Crystal; Symmetry; experimental value; Theory; Result
Zr8Cu3Ag; #123; -; DFT-r2SCAN; ΔE_f -0.1 eV atom⁻¹
PdPtF6; #148; volume 13.11 Å³/atom (diffraction); DFT-r2SCAN; V/N 13 Å³ per atom
Ti2CoNiPt2Al2; #115; -; DFT-r2SCAN; net magnetic moment μ 0.0 μB/atom
Cs2LaNpS4; #164; -; r2SCAN+rVV10; J_s 0.19 T